Computed values

According to OFR2, Al2Mo4WTa [R-3m, No. 166] has a N(E) within ~0.4 eV of EF of 0.957 states/eV per atom. At the GGA-PBEsol level, the (11-20) surface of RbLiSnCl6 [P312] (6.5 Å film) shows an E_vac − E_VBM of 7.43 eV. At the MS1 level, SrScP [P4/nmm] shows a N(E) within ~0.2 eV of EF of 0.708 states/eV per atom. According to HSE, Be3HgZn2Te6 [Cm] (remark: doubtful) has an electron effective mass of 0.40 m_e. At the r²SCAN level, an As atom occupying a Te lattice site (site 10 of 10) in Ge2Bi2Te5 [P1, No. 1] (1/20 substitution) shows a calculated largest eigenvalue gap in the neighborhood of the Fermi level of 0.406 eV and a calculated HOMO-LUMO gap of 0.000 eV. According to rVV10, HgSnSe2 [R3m, No. 160] (remark: doubtful) has an electron effective mass of 0.39 m_e. According to GGA-PBEsol, a Lu atom occupying a Mo lattice site in wolframite-type nickel molybdate (1/8 substitution) (remark: not the ground state) has a total magnetic moment per cell of 12.92 Bohr magnetons and a largest on-site spin moment of 1.406 Bohr magnetons. At the HSE level, cubic perovskite lanthanum aluminate shows a calculated Eg of 4.88 eV. Experiment gives LaAlO3 (R-3c) a band gap of 5.6 eV (single crystal, optical measurement). According to r²SCAN, a Sb atom occupying a Mg lattice site in SnCuMgS4 [Imma, No. 74] (1/4 substitution) has a N(E) within ~0.4 eV of EF of 0.437 states/eV per atom. According to r²SCAN, AgMgBa [I4/mmm, No. 139] has a unit cell dimension a of 4.752 angstrom and a c-axis length of 16.90 angstrom. According to vdW-DF-cx, L21 AlFe2Mn(110) surface (t_film = 6.0 Å) (remark: not the ground state; doubtful: it includes the strain energy of another functional's geometry) has a surface energy γ of 3.18 J m-2. At the DFT-LDA level, the (111) surface of Cs2TaI6 [Fm-3m] (13.1 Å film) shows an electron work function of 4.10 eV. According to OFR2, a neutral vacancy on the In sublattice in SnInNi3S2 [R-3m, No. 166] (28-atom simulation cell) has a N(E) within ~0.4 eV of EF of 0.474 states/eV per atom. According to r²SCAN+SOC, a neutral Y-on-Pd antisite defect (next to 3 Tl and 6 Y) in TlPdY [P31m, No. 157] (27-atom simulation cell) has a N(E) within ~0.4 eV of EF of 0.563 states/eV per atom. According to HSE, a neutral Al-on-Ni antisite (next to 6 Al and 4 Ni) in CaNi5Al7 [Imm2] (26-atom cell) has a N(E) within ~0.4 eV of EF of 0.295 states/eV per atom. According to r²SCAN+rVV10, As substituting for Ge (site 7 of 9) in Sn5Ge9 [Imm2] (1 in 18) has a N(E) within ~0.4 eV of EF of 0.167 states/eV per atom. At the rMS-RPBEl level, PtPdFe4B4 [P4/m, No. 83] shows a cell volume per atom of 9.7 Å³/atom. At the GGA-PBEsol level, scandium polonide(11-20) surface [P63/mmc, No. 194] (t_film = 4.0 Å) shows an electron work function of 3.73 eV. According to GGA-PBEsol, ordered Zn0.8Hg0.2Se0.2Te0.8 [P1, No. 1] has an enthalpy of mixing ΔH_mix from the I-4 end members Zn5SeTe4 and Hg5SeTe4 of 4.474 meV atom⁻¹. At the r²SCAN level, a Sb atom occupying a Sn lattice site in ordered Si0.5Ge0.375Sn0.125 [C2, No. 5] (1/6 substitution) shows a unit cell dimension a of 8.044 angstrom, a unit-cell parameter b of 11.36 angstrom, a c-axis length of 3.986 angstrom, a mean dopant–neighbour distance over the 4 closest atoms of 2.575 angstrom and a per-atom volume change ΔV/V0 of -0.008 %. At the MACE-MPA-0 (machine-learned potential) level, Cr3Rh7 [C2/m] (remark: not the ground state) shows a cell volume per atom of 13.8 Å³/atom. At the r²SCAN+D3(BJ)-ATM+SOC level, CuAuBa2As2(11-20) surface [P-6m2, No. 187] (t_film = 11.0 Å) shows an E_vac − E_VBM of 3.34 eV. At the GGA-PBEsol level, Ba2SnTiO6 [Fm-3m] shows a cell volume per atom of 13.3 Å³/atom. At the PET-OMat-S (machine-learned potential) level, CoNi3Pt4Se16 [P1] (remark: doubtful: it includes the strain energy of another functional's geometry) shows an enthalpy of mixing ΔH_mix from the P1 end members CoPtSe4 and NiPtSe4 of -3.729 meV atom⁻¹.